First-principles data

Q: What does r2SCAN give for hexagonal ScMn6Sn6 (space group P6/mmm, hexagonal)?
A: The electronic density of states near the Fermi level (within about 0.4 eV) is 0.694 states/eV per atom, the spin polarization ratio near the Fermi energy is -28.82 % and the maximum site-projected spin moment is 3.151 μ_B.
In the lab, it shows an ordered moment of 2.19 μB (for Mn, 2 K, neutron diffraction).

Q: What does PBE give for monoclinic V3Se4 (space group C2/m, monoclinic) (FM state)?
A: The electronic density of states near the Fermi level (within about 0.4 eV) is 0.596 states/eV per atom, the spin polarization ratio near the Fermi energy is 16.99 % and the maximum site-projected spin moment is 1.616 μ_B.

Q: What does PBEsol give for hexagonal AlWN2 (space group P-6m2, hexagonal) (using the VWN2 cell parameters)?
A: The electronic density of states near the Fermi level (within about 0.4 eV) is 0.335 states/eV per atom.

Q: What does PBEsol give for rhombohedral Li3Ni3TeO8 (space group R-3m, rhombohedral) (biaxially strained by -1.6% in the (0001) plane)?
A: The electronic density of states near the Fermi level (within about 0.4 eV) is 0.237 states/eV per atom, the spin polarization ratio near the Fermi energy is 78.45 %, the maximum site-projected spin moment is 1.264 μ_B, the strain energy per atom is 5.498 meV atom⁻¹ and the average in-plane stress (tensile positive) is -5.277 GPa.

Q: What does rVV10 give for trigonal MoSi2C3 (space group P3m1, trigonal) (biaxially strained by +1.5% in the (0001) plane)?
A: The electronic density of states near the Fermi level (within about 0.4 eV) is 0.363 states/eV per atom, the strain energy per atom is 6.825 meV atom⁻¹ and the average in-plane stress (tensile positive) is 6.461 GPa.

Task: estimate the PBEsol result for hexagonal LaPt2Zn (space group P63/mmc, hexagonal) (using the LaNi2Zn cell parameters) (remark: doubtful: the average over energy may be far from the value at the Fermi level itself, and can even change the other way).
Answer: electronic density of states near the Fermi level (within about 0.4 eV) 0.415 states/eV per atom

Task: estimate the GFN1-xTB (tight binding) result for Ge2Si9C (space group P3m1) (+1.6% biaxial strain in the (0001) plane).
Answer: electronic density of states near the Fermi level (within about 0.4 eV) 0.171 states/eV per atom, strain energy per atom 6.466 meV atom⁻¹ and average in-plane stress (tensile positive) 2.977 GPa

Q: What does WC give for CuAu-type PtNi?
A: The electronic density of states near the Fermi level (within about 0.4 eV) is 1.737 states/eV per atom.

Q: What does LDA give for orthorhombic PtAg6CuAl8 (space group Pmmm, orthorhombic) (using the PtNi6CuAl8 cell parameters)?
A: The electronic density of states near the Fermi level (within about 0.4 eV) is 0.173 states/eV per atom.

Q: What does LAK give for hexagonal WMo2N3 (space group P63/mmc, hexagonal)?
A: The electronic density of states near the Fermi level (within about 0.4 eV) is 0.447 states/eV per atom.

Task: estimate the LAK result for orthorhombic MgSb2 (space group Amm2, orthorhombic).
Answer: electronic density of states near the Fermi level (within about 0.4 eV) 0.418 states/eV per atom

Q: What does PBE give for monoclinic TiMo2SnS8 (space group C2/m, monoclinic) ((001) plane strained biaxially by +1.6%, remaining dimensions unchanged)?
A: The electronic density of states near the Fermi level (within about 0.4 eV) is 0.509 states/eV per atom, the strain energy per atom is 2.971 meV atom⁻¹ and the average in-plane stress (tensile positive) is 1.607 GPa.

Task: estimate the PBE result for trigonal PbSi7C4Ge4 (space group P3m1, trigonal) (external pressure of 2.5 GPa).
Answer: electronic density of states near the Fermi level (within about 0.4 eV) 0.265 states/eV per atom

Task: estimate the PBE result for orthorhombic Ti8BiO7 (space group Cmmm, orthorhombic) (biaxially strained by +2.4% in the (001) plane).
Answer: electronic density of states near the Fermi level (within about 0.4 eV) 0.577 states/eV per atom, spin polarization ratio near the Fermi energy 12.28 %, maximum site-projected spin moment 0.227 μ_B and average in-plane stress (tensile positive) 6.528 GPa

Task: estimate the PBEsol result for Na4Mn4PAs3 (space group Pmm2) (spins ferromagnetic).
Answer: electronic density of states near the Fermi level (within about 0.4 eV) 0.588 states/eV per atom, spin polarization ratio near the Fermi energy -12.75 % and maximum site-projected spin moment 1.702 μ_B

Q: What does r²SCAN+D3(BJ) give for monoclinic WMo3Se3Te5 (space group Pm, monoclinic) (biaxially strained by -3% in the (001) plane)?
A: The electronic density of states near the Fermi level (within about 0.4 eV) is 0.250 states/eV per atom, the strain energy per atom is 25.53 meV atom⁻¹ and the average in-plane stress (tensile positive) is -5.866 GPa.

Q: What does LDA give for monoclinic Mo4S2Se3Te3 (space group Pm, monoclinic) (+1.5% strain along [100], no Poisson relaxation)?
A: The electronic density of states near the Fermi level (within about 0.4 eV) is 0.391 states/eV per atom.

Q: What does SCAN give for monoclinic NaCoZr2H11 (space group C2/m, monoclinic)?
A: The electronic density of states near the Fermi level (within about 0.4 eV) is 0.150 states/eV per atom.

Q: What does LDA give for rhombohedral Ge2BiSb3Te8 (space group R3m, rhombohedral) ((0001) plane strained biaxially by +1%, remaining dimensions unchanged)?
A: The electronic density of states near the Fermi level (within about 0.4 eV) is 0.401 states/eV per atom.

Task: estimate the LDA result for monoclinic Pd2Ni6GeSi7 (space group Pm, monoclinic) (uniaxial [010] strain of -2.25%).
Answer: electronic density of states near the Fermi level (within about 0.4 eV) 0.294 states/eV per atom

Task: estimate the r2SCAN result for orthorhombic Fe3NiB2 (space group Cmcm, orthorhombic) ((001) plane strained biaxially by +2%, remaining dimensions unchanged).
Answer: electronic density of states near the Fermi level (within about 0.4 eV) 0.494 states/eV per atom, spin polarization ratio near the Fermi energy -43.63 %, maximum site-projected spin moment 2.615 μ_B, strain energy per atom 12.04 meV atom⁻¹ and average in-plane stress (tensile positive) 10.12 GPa

Task: estimate the revTPSS result for Fe2CoNi (space group P4mm).
Answer: electronic density of states near the Fermi level (within about 0.4 eV) 0.957 states/eV per atom, spin polarization ratio near the Fermi energy -67.90 % and maximum site-projected spin moment 2.744 μ_B

Q: What does LDA give for rhombohedral Li3Fe3PdO8 (space group R-3m, rhombohedral) (biaxially strained by -1.6% in the (0001) plane)?
A: The electronic density of states near the Fermi level (within about 0.4 eV) is 0.715 states/eV per atom, the spin polarization ratio near the Fermi energy is -1.79 % and the maximum site-projected spin moment is 3.548 μ_B.

Task: estimate the r2SCAN result for tetragonal TaWO4 (space group P-421m, tetragonal) (uniaxial [100] strain of +3%).
Answer: electronic density of states near the Fermi level (within about 0.4 eV) 0.343 states/eV per atom, strain energy per atom 5.897 meV atom⁻¹ and σ_uniaxial (tensile > 0) 5.771 GPa

Q: What does r²SCAN+rVV10 give for orthorhombic Mo3ReS8 (space group Imm2, orthorhombic) (biaxially strained by -1.5% in the (010) plane)?
A: The electronic density of states near the Fermi level (within about 0.4 eV) is 0.220 states/eV per atom.

Q: What does PBEsol give for orthorhombic TaTiO4 (space group Pmmm, orthorhombic)?
A: The electronic density of states near the Fermi level (within about 0.4 eV) is 0.500 states/eV per atom, the spin polarization ratio near the Fermi energy is 16.78 % and the maximum site-projected spin moment is 0.348 μ_B.

Task: estimate the PBEsol result for orthorhombic In2GaBi3 (space group C222, orthorhombic) (biaxially strained by +1.6% in the (100) plane).
Answer: electronic density of states near the Fermi level (within about 0.4 eV) 0.374 states/eV per atom and average in-plane stress (tensile positive) 1.045 GPa

Q: What does rev-vdW-DF2 give for WMo2SnTe8 (space group Pm) (at 4 GPa)?
A: The electronic density of states near the Fermi level (within about 0.4 eV) is 0.487 states/eV per atom.

Task: estimate the AM05 result for orthorhombic MnCoNi2 (space group Pmmm, orthorhombic) (uniaxial [001] strain of +1%).
Answer: electronic density of states near the Fermi level (within about 0.4 eV) 1.287 states/eV per atom and maximum site-projected spin moment 2.855 μ_B

Q: What does r2SCAN give for monoclinic Ir2Ni6GeSi7 (space group Pm, monoclinic) ((001) plane strained biaxially by +1%, remaining dimensions unchanged)?
A: The electronic density of states near the Fermi level (within about 0.4 eV) is 0.258 states/eV per atom, the strain energy per atom is 3.415 meV atom⁻¹ and the average in-plane stress (tensile positive) is 4.200 GPa.

Task: estimate the r2SCAN result for VW2Mo3C6 (space group P3m1).
Answer: electronic density of states near the Fermi level (within about 0.4 eV) 0.306 states/eV per atom

Task: estimate the PBEsol result for cubic silicon (Si) (space group Pm-3m, cubic).
Answer: electronic density of states near the Fermi level (within about 0.4 eV) 0.434 states/eV per atom and frequency of the highest optical mode at Γ in the computed cell 265.0 cm^-1